(1 1 1) monoclinic ordered Hf0.5Ti0.5O2 surface [P2/c] by r2SCAN+U → surface energy 1.21 J/m²
hexagonal Mn2SbTe [P-6m2] by r²SCAN → calculated band gap 0.00 eV
orthorhombic ZrMo2N4 [Pbcn] by r²SCAN → bulk modulus 263 GPa
hexagonal ThGa2 [P6/mmm], no spin by r2SCAN+rVV10 → volume 21.9 Å³ per atom; vs measured: ThGa2 (P6/mmm): volume = 22.17 Å³/atom (diffraction)
monoclinic Ag2HgGeS4 [Pc] by r²SCAN → bulk modulus 57 GPa
Ag5AlS4 [I-4] by r²SCAN → shear modulus 18 GPa, Young's modulus 50 GPa
alamosite (PbSiO3) by HSE → calculated least direct gap 4.20 eV, calculated band gap with spin-orbit coupling 3.99 eV
trigonal LiAsTeO6 [P-31c] by r²SCAN → formation energy -1.37 eV per atom
monoclinic AgCuO2 [C2/m] by r2SCAN+U+rVV10 → volume 11.5 Å³ per atom; vs measured: AgCuO2 (R-3m): volume = 12.39 Å³/atom (diffraction)
monoclinic Cu2HgSnSeS3 [Cm] by r²SCAN → density 5.84 g/cm³, energy above competing phases 27 meV/atom, cohesive energy 3.22 eV/atom
orthorhombic KGa2RuO6 [Cmcm] by r2SCAN+rVV10 → formation energy -1.72 eV per atom
rhombohedral CuZn7Be7InS16 [R3m] by r²SCAN → magnetic moment 0.00 μB per atom